Calculations on a (11-20)-oriented surface of titanium arsenide [#194] (5.5 Å slab) with GGA-PBE yield an electronic DOS in a window of about ±0.2 eV centered on the Fermi energy of 0.682 states/eV per atom. With PET-OMat-S+D3(BJ) (machine-learned potential), we obtain for a two-dimensional crystal of InSbSTe2 [#160] (thickness 1 layer) an energy of cleavage of 0.40 J/m². Calculations on the (001) surface of PdSb2 [Pa-3] (6.5 Å film) with SevenNet-l3i5 (machine-learned potential) yield a surface formation energy of 0.54 J/m². Calculations on a (001)-oriented slab of Fe3Ni2 (~13 Å slab cut parallel to {100} of the tetragonal parent structure, with Pt occupying the outermost Ni sites) with DFT-LDA yield an electronic DOS in a window of about ±0.2 eV centered on the Fermi energy of 1.161 states/eV per atom, a spin polarisation near the Fermi level of -15.33 % and a maximum spin magnetic moment on a single atom of 2.530 μ_B. With PBE+D3, we obtain for Pb substituting for In (4-fold site) in InGaS3 [P1] (1 in 6) (remark: doubtful: the moment doesn't fit the electron count, so bands are partly filled on this k-mesh) a total spin moment per cell of 0.665 μ_B and a maximum spin magnetic moment on a single atom of 0.141 μ_B. Calculations on indium phosphide with PET-OMAD-S (machine-learned potential) yield a formation energy per atom of -0.20 eV per atom. In experiments on it, the formation enthalpy is -75 kJ/mol, or -0.39 eV/atom (298 K, thermochemical tables). With PBE+D3(BJ), we obtain for a two-dimensional crystal of WMoTe4 [#8] (N = 2 layers) (remark: doubtful) an ionisation energy of 4.70 eV. With HSE06@PBE, we obtain for potassium hexafluorobromate [#148] a computed minimum vertical band gap of 5.261 eV. With WC, we obtain for the (001) surface of InGaBi2 [P-4m2] (9.6 Å film) (remark: doubtful) an electronic DOS in a window of about ±0.2 eV centered on the Fermi energy of 0.318 states/eV per atom. Calculations on a neutral C interstitial in Ti4C3N [Pm-3m] (32-atom cell) with GGA-PBEsol yield an electronic DOS in a window of about ±0.4 eV centered on the Fermi energy of 0.257 states/eV per atom. With HSE, we obtain for nickel on the zinc site (Ni_Zn) in MgCdZnO3 [#8] (1-in-6 replacement) a computed maximum bandgap in the neighbourhood of the Fermi energy of 1.625 eV, a computed occupied-unoccupied gap of 1.625 eV, a total spin moment per cell of 2.001 μ_B and a maximum spin magnetic moment on a single atom of 1.719 μ_B. With LAK, we obtain for KTlAg6Se4 [#8] an average volume per atom of 26.1 Å³ per atom.